formula; space group; method; remark; result; measured
CuAg3Cd2Sn2Se8; C2; PET-OMat-S (machine-learned potential); -; "G_Hill 15.15 GPa; Hill Young's modulus E_H 40.92 GPa; maximum zone-centre vibrational frequency of the computational cell 216.4 cm^-1; mixing energy relative to Cu2CdSnSe4 and Ag2CdSnSe4 in the I-42m structure 3.038 meV/atom; isotropic Poisson ratio (VRH) 0.350; longitudinal wave velocity of the polycrystalline aggregate 3.459 km/s"; -
InGa4P5; R3m; PET-OMat-S (machine-learned potential); -; "G_Hill 43.80 GPa; Hill Young's modulus E_H 109.0 GPa; elastic stiffness constant C11 134.6 GPa; elastic stiffness constant C12 41.50 GPa; elastic stiffness constant C13 34.38 GPa; elastic stiffness constant C33 151.8 GPa"; -
Sc2Pt5Zn; Pbam; MACE-MPA-0 (machine-learned potential); -; "G_Hill 73.40 GPa; Hill Young's modulus E_H 195.0 GPa; isotropic Poisson ratio (VRH) 0.328; longitudinal wave velocity of the polycrystalline aggregate 4.429 km/s; S-wave velocity of the polycrystalline material 2.240 km/s; θ_D from elastic constants 296.4 K"; -
WVO4; P-421m; MACE-MPA-0 (machine-learned potential); doubtful: it relaxed to a cell whose proportions differ from the given one's by over 8%; "G_Hill 74.52 GPa; Hill Young's modulus E_H 196.9 GPa; elastic stiffness constant C11 233.9 GPa; elastic stiffness constant C12 164.2 GPa; elastic stiffness constant C13 137.0 GPa; elastic stiffness constant C33 310.7 GPa"; -
CsCuCdSe2; Cmme; PET-OMAD-S (machine-learned potential); -; "G_Hill 8.21 GPa; Hill Young's modulus E_H 21.60 GPa; isotropic Poisson ratio (VRH) 0.316; longitudinal wave velocity of the polycrystalline aggregate 2.365 km/s; S-wave velocity of the polycrystalline material 1.226 km/s; θ_D from elastic constants 133.9 K"; -
CaCu8As4; I4/m; SevenNet-0 (machine-learned potential); -; "G_Hill 13.70 GPa; Hill Young's modulus E_H 38.43 GPa; elastic stiffness constant C11 76.35 GPa; elastic stiffness constant C12 60.46 GPa; elastic stiffness constant C13 54.14 GPa; elastic stiffness constant C33 100.5 GPa"; -
TlAu3O6; C2/m; SevenNet-0+D3(BJ) (machine-learned potential); -; "G_Hill 20.04 GPa; Hill Young's modulus E_H 54.59 GPa; isotropic Poisson ratio (VRH) 0.362"; -
RbK2Br3; P1; PET-OMAD-S+D3(BJ) (machine-learned potential); -; "G_Hill 7.08 GPa; Hill Young's modulus E_H 18.62 GPa; mixing energy relative to RbBr and KBr in the R3m structure 4.048 meV/atom; isotropic Poisson ratio (VRH) 0.315; longitudinal wave velocity of the polycrystalline aggregate 2.851 km/s; S-wave velocity of the polycrystalline material 1.481 km/s"; -
ScCuSe2; P3m1; HSE06; -; "G_Hill 29.55 GPa; Hill Young's modulus E_H 77.69 GPa; elastic stiffness constant C11 121.0 GPa; elastic stiffness constant C12 48.81 GPa; elastic stiffness constant C13 44.84 GPa; elastic stiffness constant C33 110.5 GPa"; -
HfTi3Se8; P1; SevenNet-l3i5+D3(BJ) (machine-learned potential); -; "G_Hill 26.97 GPa; Hill Young's modulus E_H 71.80 GPa; maximum zone-centre vibrational frequency of the computational cell 264.2 cm^-1; mixing energy relative to HfSe2 and TiSe2 in the Pca21 structure 6.421 meV/atom; isotropic Poisson ratio (VRH) 0.331; longitudinal wave velocity of the polycrystalline aggregate 4.064 km/s"; -
Na2ZnSnS4; I-42m; r²SCAN; -; "G_Hill 8.89 GPa; Hill Young's modulus E_H 24.89 GPa; elastic stiffness constant C11 48.77 GPa; elastic stiffness constant C12 43.71 GPa; elastic stiffness constant C13 30.25 GPa; elastic stiffness constant C33 70.56 GPa"; -
Rb2TlAs; Amm2; r²SCAN; -; "G_Hill 7.06 GPa; Hill Young's modulus E_H 18.43 GPa; isotropic Poisson ratio (VRH) 0.305; longitudinal wave velocity of the polycrystalline aggregate 2.321 km/s; S-wave velocity of the polycrystalline material 1.230 km/s; θ_D from elastic constants 119.6 K"; -
ZrIrPdAl; F-43m; PET-OMat-S (machine-learned potential); -; "G_Hill 11.26 GPa; Hill Young's modulus E_H 33.06 GPa; elastic stiffness constant C11 175.8 GPa; elastic stiffness constant C12 169.8 GPa; elastic stiffness constant C44 24.88 GPa; isotropic Poisson ratio (VRH) 0.468"; -
Al2PAs; Pca21; PET-OMat-S (machine-learned potential); -; "G_Hill 44.54 GPa; Hill Young's modulus E_H 110.8 GPa; isotropic Poisson ratio (VRH) 0.243; theoretical Vickers hardness (H_v, empirical model) 6.725 GPa; longitudinal wave velocity of the polycrystalline aggregate 6.339 km/s; S-wave velocity of the polycrystalline material 3.692 km/s"; -
Ba4AgIn; P4/mmm; PET-OMat-S (machine-learned potential); -; "G_Hill 6.50 GPa; Hill Young's modulus E_H 16.82 GPa; elastic stiffness constant C11 23.98 GPa; elastic stiffness constant C12 12.80 GPa; elastic stiffness constant C13 8.79 GPa; elastic stiffness constant C33 16.79 GPa"; -
MnIr4; I4/m; SevenNet-l3i5 (machine-learned potential); not the ground state; "G_Hill 123.5 GPa; Hill Young's modulus E_H 326.7 GPa; elastic stiffness constant C11 437.5 GPa; elastic stiffness constant C12 224.7 GPa; elastic stiffness constant C13 267.3 GPa; elastic stiffness constant C33 376.9 GPa"; -
Rb8Na4BiAs3; Imm2; MACE-MPA-0 (machine-learned potential); -; "G_Hill 6.35 GPa; Hill Young's modulus E_H 15.64 GPa; maximum zone-centre vibrational frequency of the computational cell 147.2 cm^-1; mixing energy relative to Rb2NaBi and Rb2NaAs in the P63/mmc structure 8.308 meV/atom; isotropic Poisson ratio (VRH) 0.233; longitudinal wave velocity of the polycrystalline aggregate 2.402 km/s"; -
Ag2Ti2HfS6; P-31m; MACE-MPA-0 (machine-learned potential); -; "G_Hill 13.45 GPa; Hill Young's modulus E_H 37.91 GPa; elastic stiffness constant C11 111.3 GPa; elastic stiffness constant C12 40.67 GPa; elastic stiffness constant C13 53.10 GPa; elastic stiffness constant C33 110.9 GPa"; -
La2PdGe2; C2/m; PET-OMAD-S (machine-learned potential); -; "G_Hill 34.86 GPa; Hill Young's modulus E_H 90.35 GPa; isotropic Poisson ratio (VRH) 0.296; longitudinal wave velocity of the polycrystalline aggregate 4.019 km/s; S-wave velocity of the polycrystalline material 2.164 km/s; θ_D from elastic constants 250.7 K"; -
Sc7Ga5Ge6O30; P1; MACE-MPA-0 (machine-learned potential); -; "G_Hill 57.28 GPa; Hill Young's modulus E_H 150.8 GPa; maximum zone-centre vibrational frequency of the computational cell 806.2 cm^-1; mixing energy relative to Sc2GeO5 and Ga2GeO5 in the C2/c structure 22.94 meV/atom; isotropic Poisson ratio (VRH) 0.316; longitudinal wave velocity of the polycrystalline aggregate 6.965 km/s"; -
Ga2Al6As6BiSb; Cm; PET-MAD-S 1.6 (machine-learned potential); -; "G_Hill 34.81 GPa; Hill Young's modulus E_H 87.84 GPa; maximum zone-centre vibrational frequency of the computational cell 370.9 cm^-1; isotropic Poisson ratio (VRH) 0.262; longitudinal wave velocity of the polycrystalline aggregate 4.877 km/s; S-wave velocity of the polycrystalline material 2.771 km/s"; -
W3GaAl3Ge2; C2; PET-OMat-S (machine-learned potential); -; "G_Hill 90.08 GPa; Hill Young's modulus E_H 228.4 GPa; isotropic Poisson ratio (VRH) 0.268; longitudinal wave velocity of the polycrystalline aggregate 5.273 km/s; S-wave velocity of the polycrystalline material 2.970 km/s; θ_D from elastic constants 396.2 K"; -
Ni4Al; I4/m; PET-OMat-S (machine-learned potential); -; "G_Hill 79.40 GPa; Hill Young's modulus E_H 208.7 GPa; elastic stiffness constant C11 272.4 GPa; elastic stiffness constant C12 133.6 GPa; elastic stiffness constant C13 154.9 GPa; elastic stiffness constant C33 251.1 GPa"; -
α-quartz silicon(IV) oxide; P3221; rigid-ion Morse (force field); -; "G_Hill 40.71 GPa; Hill Young's modulus E_H 89.98 GPa; elastic stiffness constant C11 86.56 GPa; elastic stiffness constant C12 8.80 GPa; elastic stiffness constant C13 11.73 GPa; elastic stiffness constant C33 106.2 GPa"; shear modulus = 45 GPa (quartz), Young's modulus = 76 GPa (quartz, single crystal, whisker, along whisker axis), C11 = 86.6 GPa (α (trigonal), single crystal, 298 K), C12 = 6.7 GPa (α-quartz, single crystal, approximately constant field), C13 = 11.9 GPa (experiment quoted from Kushibiki et al.), C33 = 104.98 GPa (α-quartz)